First-principles data

Calculations on the point defect $\mathrm{O_{F}}$ (next to 2 Co) in AlCoAg$_{2}$F$_{7}$ (Imma, orthorhombic) (1 in 28) with PBEsol+DMFT yield a highest long-lived on-site d-electron moment in the paramagnetic (PM) phase of 2.931 μ_B and a maximum instantaneous local moment of a d shell of 2.943 μ_B.

With hybrid DFT (HSE06), we obtain for the (101) surface of Mn4FeNi5 (P4/mmm) (10.7 Å film) a density of states N(E) averaged over approximately E$_{F}$ ± 0.2 eV of 0.177 states/eV per atom and a maximum local spin moment of 4.268 μ_B.

Calculations on MgPb3S4 (R-3m) with HISS yield a calculated maximum gap around the Fermi energy of 0.967 eV and a calculated energy of the lowest unoccupied state relative to the highest occupied state of 0.967 eV.

Calculations on the point defect $\mathrm{Cd_{Te}}$[0] (next to 4 Cd) in Cd$_{3}$Mg$_{3}$Se$_{4}$Te$_{2}$ (P3m1, trigonal) (48-atom cell) with DFT-PBEsol yield a calculated maximum gap around the Fermi energy of 0.719 eV and a calculated energy of the lowest unoccupied state relative to the highest occupied state of 0.049 eV.

With DFT-PBEsol, we obtain for La$_{2}$GeS$_{5}$ (Pbam, orthorhombic) an average volume per atom of 20.9 Å³ per atom. Measurements on La2GeS5 (P21/c) find a volume of 23.47 Å³/atom (diffraction).

Calculations on a (10$\bar{1}$1)-oriented surface of Al$_{3}$Ga$_{3}$Y$_{2}$ (R$\bar{3}$m, rhombohedral) (10.4 Å film) with DFT-PBEsol yield an electron work function of 3.64 eV.

With DFT (r2SCAN), we obtain for a (110)-oriented surface of AlRuMnTi (F$\bar{4}$3m, cubic) (6.3 Å film) (remark: doubtful) a density of states N(E) averaged over approximately E$_{F}$ ± 0.2 eV of 0.678 states/eV per atom, a near-E$_{F}$ spin polarization of 0.44 % and a maximum local spin moment of 3.673 μ_B.

Calculations on the (11-20) surface of rhombohedral BaBiO3 (R-3) (12.4 Å film) with hybrid DFT (HSE06) yield a γ$_{surf}$ of 0.51 J/m2.